Computed values

Formula  Symmetry  System  Functional  Remark  Result  lab value
wurtzite BeO  P6_3mc, No. 186  at 12 GPa  TASK  -  mh* (harmonic average over directions) 1.292 m_e  -
AlAs (aluminum arsenide)  F-43m, No. 216  on the lattice of AlP  GGA-PBEsol  -  static relative permittivity 10.7  unstrained AlAs (zincblende, F-43m): static permittivity = 10
zinc-blende CdSe  F-43m  +0.8% biaxial strain in the (001) plane  GLLB-SC  -  calculated band gap 1.38 eV  unstrained CdSe (sphalerite, F-43m): band gap = 1.7 eV (300 K, direct)
ordered Ga0.5Al0.5Sb  P-4m2, No. 115  -  r2SCAN meta-GGA  -  effective mass of electrons 0.13 m_e  -
Ca2AsCl  R-3m, No. 166  -  PBEsol+D3  -  calculated band gap 1.27 eV  -
Sr2HgN2 (strontium mercury nitride)  I4/mmm, No. 139  -  GGA-PBEsol  without LO-TO splitting  highest Γ-point phonon frequency 607 cm-1  -
intermetallic AuIn2  Fm-3m, No. 225  +1% biaxial strain in the (111) plane  PET-MAD-S 1.6 (machine-learned potential)  without LO-TO splitting  highest Γ-point phonon frequency 114 cm-1  -
W2IrPt  Pmm2  -  GGA-PBEsol  -  lattice parameter along the a axis 2.749 Å; lattice parameter b 4.448 Å; c 4.861 Å; ρ_calc 21.09 g/cc; mean NN distance 2.728 Å  -
NaCl-type SrS  -  at 3 GPa  HSE06@PBE  -  calculated band gap 3.37 eV  SrS (Fm-3m) at ambient pressure: band gap = 4.1 eV (298 K)
B2 HfRu  -  -  r2SCAN meta-GGA  -  mean density of states in a window of roughly ±0.2 eV centred on EF 0.185 states/eV per atom; average vF 7.795 10⁵ m/s  -
rock-salt RbCl  -  -  WC  -  calculated band gap 5.00 eV  band gap = 8.5 eV (NaCl structure)
zinc-blende SiC  -  -2% uniaxial strain along [110]  Vashishta (force field)  -  average volume per atom 10.2 Å³ per atom  unstrained SiC (F-43m): volume = 10.35 Å³/atom (diffraction)
fluorite-type CoSi2  Fm-3m  -1% uniaxial strain along [110]  GGA-PBEsol  -  softest optical mode frequency at q = 0 (negative if unstable) 335.8 cm-1; e-ph coupling constant 0.377; electron mean free path at room temperature 10.86 nm  -
WC-type ZrTe  -  -  PET-OMat-S (machine-learned potential)  without LO-TO splitting  highest Γ-point phonon frequency 208 cm-1  -
BeCu2S2  I4/mmm  -  PET-OMat-S (machine-learned potential)  -  softest optical mode frequency at q = 0 (negative if unstable) -338.3 cm-1  -
face-centered cubic Ti  -  -  GGA-PBEsol  -  lattice parameter along the a axis 4.047 Å; ρ_calc 4.795 g/cc; mean NN distance 2.862 Å; mean Ti–neighbor distance (12 nearest neighbors) 2.862 Å  Ti (P63/mmc): density = 4.5 g/cm³ (298 K); Ti (fcc, Fm-3m): a = 4.116 Å (film, nanostructure, nanocrystalline, ECR plasma sputtered on NaCl, X-ray and electron diffraction)
intermetallic IrCuAl2  P4/mmm, No. 123  -  r2SCAN meta-GGA  -  mean density of states in a window of roughly ±0.2 eV centred on EF 0.343 states/eV per atom; average vF 7.290 10⁵ m/s; direction-averaged Drude plasma frequency 6.387 eV; intraband plasma energy for polarisation parallel to the basal plane 6.936 eV; bare c-axis plasma frequency ωp,c 5.114 eV; ⟨ρλ⟩ (orientational average) 9.910 10⁻¹⁶ Ω m²  -
intermetallic ScCu2Al  Fm-3m, No. 225  -  DFT-LDA  -  mean density of states in a window of roughly ±0.2 eV centred on EF 0.383 states/eV per atom; average vF 5.742 10⁵ m/s; shear modulus (VRH average) 58.23 GPa; Hill Young's modulus EH 152.2 GPa; C11 180.2 GPa; C12 107.5 GPa  -
SbAuPdSn  P3m1, No. 156  -  GGA-PBEsol  -  mean density of states in a window of roughly ±0.2 eV centred on EF 0.399 states/eV per atom; average vF 8.652 10⁵ m/s; shear modulus (VRH average) 29.65 GPa; Hill Young's modulus EH 81.32 GPa; C11 136.8 GPa; C12 96.90 GPa  -
SiTaC2  R-3m, No. 166  -  WC+SOC  -  mean density of states in a window of roughly ±0.2 eV centred on EF 0.269 states/eV per atom; average vF 6.570 10⁵ m/s  -
CrB-type MoB  -  -  r2SCAN meta-GGA  -  average volume per atom 10.3 Å³ per atom  MoB (I41/amd): volume = 10.23 Å³/atom (diffraction)
C  Fd-3m  -0.8% biaxial strain in the (001) plane  GGA-PBE  -  strain energy per atom 2.661 meV per atom; mean in-plane stress σ∥ (positive = tensile) -9.463 GPa  -
PbCdSe2  R-3m  -  GGA-PBE  -  softest optical mode frequency at q = 0 (negative if unstable) 47.74 cm-1  -
B1 LaS  -  at 2 GPa  GGA-PBEsol  -  resistivity ρ at 300 K 13.3 micro-ohm cm  LaS (Fm-3m) at ambient pressure: resistivity = 25 μΩ cm (295 K)